Calculated properties

Task: estimate the DFT-PBEsol result for Ga3PAs2 (space group Imm2, #44).
Answer: lowest optical phonon at the zone centre (negative if imaginary) 75.84 cm⁻¹

Task: estimate the PET-OMat-S (machine-learned potential) result for Al2Cd3ZnSr2Si2 (space group C2, #5).
Answer: lowest optical phonon at the zone centre (negative if imaginary) 65.78 cm⁻¹

Q: What does DFT-PBEsol give for Ba2BiNbO6 (space group R-3) (+1% biaxial strain in the (0001) plane)?
A: The energy relative to the unstrained cell is 2.215 meV/atom and the mean in-plane stress, positive in tension is 2.293 GPa.

Task: estimate the DFT-HSE06 result for Mg2ScPd2 (space group C2/m) (+1.6% uniaxial strain along [001]).
Answer: lowest optical phonon at the zone centre (negative if imaginary) 80.60 cm⁻¹

Q: What does DFT (LDA) give for Bi4SnS7 (space group P-3m1, #164)?
A: The mean electron mass is 0.22 m_e.

Task: estimate the DFT (LDA) result for MnCr2CuN (space group P4/mmm) (remark: doubtful).
Answer: net moment 0.12 μB/atom

Q: What does BEEF-vdW give for Co2RuNb (space group P4/mmm, #123)?
A: The volume is 13.1 Å³/atom.

Task: estimate the DFT-r2SCAN result for Zn2Pt4HfMg (space group P4/mmm, #123).
Answer: volume 15.6 Å³/atom

Q: What does DFT-r2SCAN give for rock-salt zirconium nitride (space group Fm-3m, #225) (-0.8% (111) biaxial strain)?
A: The density of states within about 0.2 eV of the Fermi level is 0.320 states/eV per atom, the mean Fermi velocity is 10.45 10⁵ m/s, the energy relative to the unstrained cell is 2.043 meV/atom and the mean in-plane stress, positive in tension is -3.546 GPa.

Task: estimate the DFT-r2SCAN result for CsBrF6 (cesium hexafluorobromate) (space group R-3m, #166) (+0.75% (11-20) biaxial strain).
Answer: calculated band gap 4.14 eV

Task: estimate the DFT (LDA) result for Pt2CuZn (space group I4/mmm).
Answer: density of states within about 0.2 eV of the Fermi level 0.354 states/eV per atom and mean Fermi velocity 7.958 10⁵ m/s

Q: What does DFT-PBEsol give for KInO2 (space group P-3m1)?
A: The lowest optical phonon at the zone centre (negative if imaginary) is 77.19 cm⁻¹, the mean electronic relative permittivity is 3.892, the long-wavelength refractive index (mean over directions) is 1.973 and the birefringence (extraordinary less ordinary index) is -0.150.

Q: What does MACE-MPA-0+D3(BJ) (machine-learned potential) give for Al4SiGe3P4 (space group Cm, #8) (+2% biaxial (001) strain at constant perpendicular cell length)?
A: The energy relative to the unstrained cell is 10.74 meV/atom and the mean in-plane stress, positive in tension is 3.910 GPa.

Task: estimate the DFT-PBEsol result for Ga3InPSb3 (space group Cm, #8).
Answer: energy of formation 0.03 eV/atom

Q: What does DFT-PBEsol give for InKH2 (space group Cmcm, #63)?
A: The bulk modulus is 16 GPa.

Q: What does BEEF-vdW give for In4GaZnLa6 (space group I4/mmm, #139)?
A: The volume is 30.0 Å³/atom.

Q: What does DFT-HSE06 give for InNd3N (space group Pm-3m, #221) (remark: doubtful: the cells may be in different spin or electronic states, so their differences needn't come from the stated change)?
A: The density of states within about 0.2 eV of the Fermi level is 2.400 states/eV per atom, the spin polarisation near the Fermi level is 62.47 % and the largest spin moment on one atom is 3.388 μB.

Q: What does MS-PBEl give for RhPtFeGe (space group F-43m, #216)?
A: The net moment is 0.74 μB/atom.

Task: estimate the DFT-r2SCAN result for Zn4TeSe3 (space group P-43m).
Answer: energy of formation -0.76 eV/atom

Q: What does rVV10 give for Bi2Se2IBr (space group Pm, #6) (+0.8% [001] uniaxial strain)?
A: The volume is 34.4 Å³/atom.

Task: estimate the DFT-r2SCAN result for AlB2N2P (space group I-4m2, #119) (at 20 GPa) (remark: without LO-TO splitting).
Answer: top optical phonon 1025 cm-1

Q: What does rVV10 give for C2Br4S2 (space group P21/c, #14)?
A: The volume is 24.5 Å³/atom.

Q: What does SevenNet-0 (machine-learned potential) give for TiZnSc2O6 (space group R-3, #148)?
A: The volume is 11.6 Å³/atom.

Q: What does DFT-r2SCAN give for GaRbTe2 (space group I4/mcm, #140)?
A: The volume is 34.8 Å³/atom.

Q: What does HISS give for AlInGa2N2As2 (space group Pm)?
A: The volume is 16.9 Å³/atom.

Q: What does DFT-PBEsol give for LiBeZrAu (space group F-43m) (remark: doubtful)?
A: The hole mass (harmonic mean over directions) is 1.129 m_e.

Q: What does r²SCAN+D3(BJ) give for Cd6S2SeTe3 (space group P3m1)?
A: The volume is 30.2 Å³/atom.

Task: estimate the evGW0@r²SCAN result for AlInPAs (space group Pmm2, #25) (-1.5% [001] uniaxial strain).
Answer: calculated smallest direct gap 1.751 eV

Q: What does rev-vdW-DF2 give for 2H-tin disulfide (space group P-3m1, #164) (+2.25% shear deformation between [0001] and [11-20])?
A: The energy relative to the unstrained cell is 0.376 meV/atom and the shear stress is 0.236 GPa.

Task: estimate the DFT (LDA) result for hexagonal boron nitride (+1.5% [1-100] uniaxial strain).
Answer: volume 8.9 Å³/atom
In the lab, unstrained BN (P63/mmc) shows a volume of 9.04 Å³/atom (diffraction).

Task: estimate the DFT-r2SCAN result for Al2InP2Sb (space group Cm, #8).
Answer: hole mass (harmonic mean over directions) 0.234 m_e and highest zone-centre vibration of the computed cell 415.9 cm⁻¹

Q: What does TM give for SrAgSi (space group I-4m2)?
A: The calculated band gap is 0.00 eV.